First-principles data

cubic SrTiO3 [Pm-3m], +2% biaxial strain in the (110) plane, other dimensions held
functional: GW (G₀W₀@PBE)
calculated band gap: 3.00 eV
lab value: unstrained SrTiO3 (Pm-3m): band gap 3.2 eV (298 K)

TiSnF$_8$, two-dimensional crystal, biaxially strained in plane by -2%
functional: HSEsol
calculated band gap: 6.05 eV

Al$_3$AsSb$_2$ [P3m1, trigonal], (10$\bar{1}$0) in-plane biaxial strain of -2%
functional: PBE0@PBE
calculated band gap: 1.64 eV

CdHg$_5$Te$_6$ [P31m, trigonal], applied [1$\bar{1}$00]–[0001] shear of +2.25%
functional: AM05
calculated band gap: 0.00 eV

CoNiSi$_2$ [Pmc2$_1$, orthorhombic], -2.4% biaxial strain parallel to (001), zero out-of-plane strain
functional: PBEsol
calculated band gap: 0.00 eV

Sr$_3$GaPO$_7$ [P6$_3$mc, hexagonal]
functional: r2SCAN
calculated band gap: 3.44 eV

ordered Hf$_2$WSi$_{0.5}$Ge$_{0.5}$O$_8$ [P$\bar{4}$m2, tetragonal]
functional: PBEsol
calculated band gap: 0.00 eV

AuGa [Pnma, orthorhombic]
functional: LDA
calculated band gap: 0.00 eV
lab value: band gap 0 eV (a metal, no gap)